Calculated properties

compound, symmetry, system, observed, theory, result
Ti2P4Te, "P-6m2, No. 187", -, -, PBE, mass per unit volume 3.332 g/cm3; mean NN distance 2.413 Å; a-axis length 4.376 Å; unit-cell parameter c 10.44 Å; mean distance between the tellurium site and the 3 closest atoms 2.526 Å
TaHf2VC2, "Cm, No. 8", -, -, PBE, mass per unit volume 11.71 g/cm3; mean NN distance 2.155 Å; a-axis length 10.90 Å; unit-cell parameter b 3.200 Å; unit-cell parameter c 5.384 Å; lattice angle β of the conventional cell 112.3 °
Zr4Co7Ge6, "Im-3m, No. 229", +0.5% uniaxial strain along [001], -, PBE, mass per unit volume 8.220 g/cm3; mean NN distance 2.519 Å; shortest Zr nearest-neighbour distance 2.782 Å; maximum distance from Zr to its first-shell neighbors 2.842 Å; mean ε_trans -0.137 %
ordered Ta0.25Nb0.75SSe, "P3m1, No. 156", -, -, PBE+D3(BJ), mass per unit volume 6.267 g/cm3; mean NN distance 2.518 Å; a-axis length 3.364 Å; unit-cell parameter c 24.44 Å; mean distance between the niobium site and the 6 closest atoms 2.531 Å
HfCl4, P2/c, -, "density 3.9 g/cm³, a = 6.327, b = 7.377, c = 6.2 Å (diffraction, on the paper's own axes)", r2SCAN+D3(BJ), mass per unit volume 3.963 g/cm3; a-axis length 6.286 Å; unit-cell parameter b 7.318 Å; unit-cell parameter c 6.168 Å; lattice angle β of the conventional cell 108.9 °; mean distance between the hafnium site and the 6 closest atoms 2.468 Å
anatase (TiO2), -, at 6 GPa, "TiO2 (anatase, I41/amd) at ambient pressure: density 3.9 g/cm³ (specific gravity)", r2SCAN, mass per unit volume 3.998 g/cm3; mean NN distance 1.917 Å; shortest interatomic distance involving Ti 1.917 Å
LiHgAs3O6, "R3, No. 146", -, -, PBEsol, mass per unit volume 4.210 g/cm3; mean NN distance 1.827 Å; a-axis length 9.492 Å; unit-cell parameter c 8.013 Å; mean distance between the lithium site and the 9 closest atoms 2.625 Å
YPtBi, F-43m, -, "a = 6.64 Å (half-Heusler (MgAgAs type), single crystal, X-ray diffraction)", PBE, mass per unit volume 10.70 g/cm3; mean NN distance 2.918 Å; a-axis length 6.739 Å; mean distance between the platinum site and the 8 closest atoms 2.918 Å
ordered Cd0.25Hg0.75Se, "P-43m, No. 215", -1.5% biaxial strain in the (001) plane, -, r2SCAN, mass per unit volume 7.305 g/cm3; mean NN distance 2.663 Å; shortest Se nearest-neighbour distance 2.655 Å; maximum distance from Se to its first-shell neighbors 2.675 Å; (001) out-of-plane strain 2.257 %
ordered Ta0.5Nb0.5Co2, "F-43m, No. 216", -1% uniaxial strain along [001], -, PBEsol, mass per unit volume 11.54 g/cm3; mean NN distance 2.473 Å; shortest Nb nearest-neighbour distance 2.737 Å; maximum distance from Nb to its first-shell neighbors 2.877 Å; mean ε_trans 0.321 %
PbCdTe2, "Fd-3m, No. 227", -, -, PBEsol, mass per unit volume 7.933 g/cm3; mean NN distance 3.066 Å; a-axis length 12.44 Å
cubic perovskite SrNbO3, Pm-3m, -1.5% biaxial strain in the (110) plane, -, PBE, mass per unit volume 5.760 g/cm3; mean NN distance 2.178 Å; shortest Sr nearest-neighbour distance 2.829 Å; maximum distance from Sr to its first-shell neighbors 2.911 Å; (110) out-of-plane strain 1.361 %
MnCr2TiO6, "R3, No. 146", -, -, PBEsol, mass per unit volume 5.063 g/cm3; mean NN distance 1.930 Å; a-axis length 5.034 Å; unit-cell parameter c 13.58 Å; mean distance between the chromium site and the 6 closest atoms 1.971 Å
Co3Pd3In2Sb2, "Pmm2, No. 25", -, -, PBEsol, mass per unit volume 9.569 g/cm3; mean NN distance 2.546 Å; a-axis length 4.220 Å; unit-cell parameter b 5.326 Å; unit-cell parameter c 7.484 Å; mean distance between the antimony site and the 9 closest atoms 2.690 Å
YAl3Te4, "I422, No. 97", -, -, r2SCAN, mass per unit volume 5.100 g/cm3; mean NN distance 2.828 Å; a-axis length 8.169 Å; unit-cell parameter c 6.637 Å; Al-site bond distance averaged over the first neighbor shell 3.259 Å
NbTlAlAs2, "P-4m2, No. 115", -, -, PBEsol, mass per unit volume 6.708 g/cm3; mean NN distance 2.686 Å; a-axis length 3.830 Å; unit-cell parameter c 8.000 Å; mean distance between the niobium site and the 8 closest atoms 2.668 Å
Sr2PbTiO6, "P4/mmm, No. 123", -, -, PBEsol, mass per unit volume 6.481 g/cm3; mean NN distance 2.140 Å; a-axis length 4.078 Å; unit-cell parameter c 8.109 Å; mean distance between the lead site and the 6 closest atoms 2.082 Å
CuTe, "P63/mmc, No. 194", -, "CuTe (vulcanite, Pmmn): density 7.1 g/cm³ (calculated from unit cell, X-ray)", r2SCAN+D3(BJ), mass per unit volume 7.920 g/cm3; mean NN distance 2.705 Å; a-axis length 4.172 Å; unit-cell parameter c 5.316 Å; shortest interatomic distance involving Cu 2.658 Å
RbAu, "Pm-3m, No. 221", -, "density 6.78 g/cm³ (CsCl type), a = 4.093 Å (CsCl type)", r2SCAN, mass per unit volume 6.808 g/cm3; mean NN distance 3.550 Å; a-axis length 4.099 Å; mean distance between the rubidium site and the 8 closest atoms 3.550 Å
GeS, "P63mc, No. 186", -, GeS (amorphous): density 3.31 g/cm³ (freshly precipitated powder), r2SCAN, mass per unit volume 3.440 g/cm3; mean NN distance 2.419 Å; a-axis length 4.587 Å; unit-cell parameter c 5.546 Å; shortest interatomic distance involving Ge 2.419 Å
HfSi4C5, "P3m1, No. 156", -, -, PBE, mass per unit volume 5.033 g/cm3; mean NN distance 1.922 Å; a-axis length 3.183 Å; unit-cell parameter c 13.20 Å; mean distance between the hafnium site and the 4 closest atoms 2.110 Å
ordered Hf0.4Zr0.6C, "R-3m, No. 166", -, -, r2SCAN, mass per unit volume 8.944 g/cm3; mean NN distance 2.335 Å; a-axis length 3.310 Å; unit-cell parameter c 40.54 Å; mean distance between the zirconium site and the 6 closest atoms 2.351 Å
Cu3As, I-43d, -1.5% uniaxial strain along [001], "unstrained Cu3As (cubic, I-43d): density 8 g/cm³", LDA, mass per unit volume 8.480 g/cm3; mean NN distance 2.373 Å; shortest As nearest-neighbour distance 2.370 Å; maximum distance from As to its first-shell neighbors 2.546 Å; mean ε_trans 0.575 %
LaBa2NbO6, "Amm2, No. 38", -, -, PBE, mass per unit volume 5.428 g/cm3; mean NN distance 2.159 Å; a-axis length 8.352 Å; unit-cell parameter b 6.533 Å; unit-cell parameter c 6.755 Å; mean distance between the barium site and the 3 closest atoms 2.729 Å